Simulation summary

formula  space group  system  measured  method  remark  average volume per atom [Å3/atom]
GaBP2  P-4m2  pressure: 20 GPa  -  PBEsol+D3(BJ)  -  13.5
CdCl2-type nickel chloride  -  pressure: 3 GPa  NiCl2 (R-3m) at ambient pressure: volume 20.31 Å³/atom (diffraction)  LDA  -  16.9
HfSnS4  Cmmm  -1.5% biaxial strain in the (001) plane  -  PBEsol  -  22.1
Pd3Pt3Si2  Pmmm  -  -  PBEsol  -  14.1
ScMnSi  P-62m  magnetic moments reversed on every other (0001) plane  -  PBE  -  15.7
PdTeSe  P3m1  +1% biaxial strain parallel to (11-20)  -  PBE+D3(BJ)  -  21.7
Ti4Si3Ge  P2/m  pressure: 5 GPa  -  PBEsol  -  14.0
gaspéite (nickel carbonate)  -  +1% uniaxial deformation along [11-20]  unstrained NiCO3 (R-3c): volume 9.05 Å³/atom (diffraction)  PET-OMat-S (machine-learned potential)  -  9.4
HfNbVMoO8  Pmmm  -  -  PET-OMat-S (machine-learned potential)  -  12.1
GeO2  Fm-3m  -  GeO2 (P42/mnm): volume 9.26 Å³/atom (diffraction)  LDA  -  8.9
tetrataenite (NiFe)  -  +0.5% uniaxial deformation along [100]  unstrained NiFe (P4/mmm): volume 11.49 Å³/atom (diffraction)  PBEsol  -  10.8
Ba2SrTi3O9  Pmm2  -  -  rigid-ion Morse (force field)  doubtful  12.6
strontium titanate  Amm2  -2% biaxial strain parallel to (010)  unstrained SrTiO3 (Pm-3m): volume 11.91 Å³/atom (diffraction)  PBEsol  doubtful  11.5
In2GaAlSb4  Pmm2  -3% uniaxial deformation along [010]  -  r2SCAN  -  31.6
NiAs-type scandium monotelluride  P63/mmc  +1% biaxial strain parallel to (0001)  -  AM05  -  24.9
Pb3Hg3S2Se4  P4mm  -  -  WC  -  25.1
Cu2ZnSnSe4  I-42m  +4.5% biaxial strain in the (001) plane  unstrained Cu2ZnSnSe4 (I-42m): volume 22.93 Å³/atom (diffraction)  PBE  -  24.6
GaAl2  I4/mmm  pressure: 4 GPa  -  r2SCAN  -  15.5
octalithium plumbate  R-3  -3% biaxial strain parallel to (11-20)  unstrained Li8PbO6 (R-3): volume 9.24 Å³/atom (diffraction)  PBEsol  -  8.9
MgSiO3  C2/m  at 6 GPa  MgSiO3 (Pbca) at ambient pressure: volume 10.42 Å³/atom (diffraction)  PBE  -  9.9
HfWO4  P21/c  +0.5% uniaxial strain along [010]  -  LDA  -  11.6
ScGaAl2N4  P3m1  -  -  PBE  -  11.9
Cu2InGaO4  P-3m1  +1.2% biaxial strain parallel to (0001)  -  PBE  -  13.1
TaSi3C2Ge2  P3m1  -  -  r2SCAN  -  15.1
LuCuNCl  P3m1  -  -  PBEsol  -  16.6
In2PSb  R3m  -  -  PBE  -  31.3
γ-TiCu  P4/nmm  -  volume 14.22 Å³/atom (diffraction)  r2SCAN  -  14.1
CdHgZn2Te4  Cm  -  -  Stillinger-Weber (force field)  -  31.0
Ag4Cu3Al  Pmm2  +3% biaxial strain parallel to (100)  -  EAM (force field)  -  15.9
lithium tetrafluoroborate  Cmcm  -  LiBF4 (P3121): volume 12.67 Å³/atom (200 K, diffraction)  PBEsol+U  doubtful: it relaxed to a cell whose proportions differ from the given one's by over 8%  10.2
Hg2Zn5S6Te  R3m  -2% biaxial strain in the (0001) plane  -  PBEsol  -  21.5
Hf3CoRu2B3  Amm2  +1% biaxial strain parallel to (100)  -  MACE-MPA-0 (machine-learned potential)  -  12.8